{"compound": "A15 Nb3Ge", "space_group": "Pm-3n", "method": "BEEF-vdW", "volume [Å3/atom]": 17.2, "experimental value": "volume = 17.25 Å³/atom (diffraction)"}
{"compound": "P2Pd3S8", "space_group": "P-3m1, #164", "method": "r²SCAN+D4", "volume [Å3/atom]": 23.1, "experimental value": "volume = 22.54 Å³/atom (diffraction)"}
{"compound": "CeNaP2Se6", "space_group": "P2_1/c, #14", "method": "r²SCANh", "volume [Å3/atom]": 26.2, "experimental value": "volume = 25.52 Å³/atom (293 K, diffraction)"}
{"compound": "β-Ga2O3", "space_group": "C2/m, #12", "method": "optB86b-vdW", "volume [Å3/atom]": 10.8, "experimental value": "volume = 10.44 Å³/atom (273 K, diffraction)"}
{"compound": "t-Na3PS4", "method": "DFT (PBEsol)", "volume [Å3/atom]": 20.9, "experimental value": "volume = 21.44 Å³/atom (300 K, diffraction)"}
{"compound": "wurtzite CdS", "space_group": "P6_3mc, #186", "method": "r²SCAN-L", "volume [Å3/atom]": 25.6, "experimental value": "volume = 25.12 Å³/atom (diffraction)"}
{"compound": "zinc-blende SeZn", "space_group": "F-43m, #216", "method": "DFT (PBE)", "volume [Å3/atom]": 23.6, "experimental value": "volume = 22.55 Å³/atom (diffraction)"}
{"compound": "rock-salt LaSb", "method": "HSE06+D3", "volume [Å3/atom]": 33.0, "experimental value": "volume = 33.93 Å³/atom (diffraction)"}
{"compound": "GaLiSe2", "space_group": "Pna2_1, #33", "method": "r²SCAN+rVV10", "volume [Å3/atom]": 23.1, "experimental value": "volume = 22.98 Å³/atom (diffraction)"}
{"compound": "WCl4", "space_group": "C2/m", "method": "DFT (PBE)", "volume [Å3/atom]": 29.4}
{"compound": "hexagonal Pd2Si", "method": "r²SCAN+rVV10", "volume [Å3/atom]": 14.0, "experimental value": "volume = 13.94 Å³/atom (diffraction)"}
{"compound": "åkermanite (Ca2MgO7Si2)", "method": "SCAN", "volume [Å3/atom]": 12.6, "experimental value": "volume = 12.93 Å³/atom (diffraction)"}
{"compound": "B1 FLi", "method": "revPBE", "volume [Å3/atom]": 8.9, "experimental value": "volume = 8.17 Å³/atom (diffraction)"}
{"compound": "reedmergnerite (BNaO8Si3)", "method": "revPBE+D3", "volume [Å3/atom]": 11.4, "experimental value": "volume = 11.33 Å³/atom (diffraction)"}
{"compound": "Li2BeF4", "space_group": "R-3", "method": "SCAN", "volume [Å3/atom]": 10.6, "experimental value": "volume = 10.82 Å³/atom (diffraction)"}
{"compound": "L21 AlCu2Mn", "method": "BLYP", "volume [Å3/atom]": 13.6, "experimental value": "volume = 13.17 Å³/atom (diffraction)"}
{"compound": "orpiment (As2S3)", "space_group": "P2_1/c, #14", "method": "BLYP", "volume [Å3/atom]": 52.1, "experimental value": "volume = 23.14 Å³/atom (diffraction)"}
{"compound": "EuZn2P2", "space_group": "P-3m1", "method": "rVV10", "volume [Å3/atom]": 20.1}
{"compound": "GdFeO3", "space_group": "Pnma", "method": "LAK", "volume [Å3/atom]": 11.8, "experimental value": "volume = 11.50 Å³/atom (diffraction)"}
{"compound": "o-C3Fe7", "space_group": "Pnma, #62", "method": "HSE06 hybrid DFT", "remark": "it relaxed far from the starting structure", "volume [Å3/atom]": 10.0, "experimental value": "volume = 9.31 Å³/atom (diffraction)"}
{"compound": "hexagonal InSc3", "space_group": "P6_3/mmc, #194", "method": "SCAN", "volume [Å3/atom]": 22.9, "experimental value": "volume = 23.13 Å³/atom (diffraction)"}
{"compound": "L12 Fe3Pt", "method": "LAK", "volume [Å3/atom]": 13.9, "experimental value": "volume = 12.97 Å³/atom (diffraction)"}
{"compound": "FeSi-type OsSi", "space_group": "P2_13, #198", "method": "HSE06+D3", "volume [Å3/atom]": 12.8, "experimental value": "volume = 13.22 Å³/atom (diffraction)"}
{"compound": "L12 Pt3Y", "space_group": "Pm-3m, #221", "method": "LAK", "volume [Å3/atom]": 18.1, "experimental value": "volume = 16.93 Å³/atom (diffraction)"}